Calculations on monoclinic Ru2BiSb in P2_1/c (superlattice, 2/2 stacking) with DFT (r2SCAN) yield a volume per atom of 19.4 Å3/atom. With DFT (r2SCAN), we obtain for rhombohedral CsScO2 in R-3m a volume per atom of 16.1 Å3/atom. Calculations on orthorhombic ordered GeAs0.5P0.5 in Amm2 (superlattice, 1/1 stacking) with r²SCAN+rVV10 yield a volume per atom of 19.0 Å3/atom. With DFT (LDA), we obtain for monoclinic LiTlBr2Cl2 in P2_1/m (superlattice, 2/2 stacking) a volume per atom of 24.3 Å3/atom. Calculations on hexagonal ZrAuGa in P6_3/mmc with DFT (r2SCAN) yield a volume per atom of 18.2 Å3/atom. With DFT-PBEsol, we obtain for tetragonal ordered Cr4In0.5Ga0.5 in P4/m (superlattice, 1/1 stacking) (remark: not the ground state; doubtful) a volume per atom of 12.3 Å3/atom. Experiment gives RbCuC2 (P4/mmm) a volume of 24.47 Å³/atom (diffraction). Calculations on beta-RbCuC2 with DFT-PBEsol yield a volume per atom of 24.4 Å3/atom. With r²SCAN+rVV10, we obtain for trigonal GeIBr in P3m1 (superlattice, 1/1 stacking) a volume per atom of 32.2 Å3/atom. Calculations on rhombohedral FeCoPd3 in R3m with EAM (force field) yield a volume per atom of 13.6 Å3/atom. With hybrid DFT (HSE06), we obtain for CsRbHfF4Br2 in P2/m (2 + 2 superlattice) (remark: doubtful: it relaxed to a cell whose proportions differ from the given one's by over 8%) a volume per atom of 28.6 Å3/atom. In experiments on AlSb (F-43m), the volume is 28.86 Å³/atom (diffraction). Calculations on tetragonal AlSb in P4_2/mnm with r²SCAN+D4 yield a volume per atom of 30.7 Å3/atom. Calculations on Fe4Ni2AlGa in P-4m2 (1 + 1 superlattice) with PET-OMat-S (machine-learned potential) yield a volume per atom of 11.8 Å3/atom.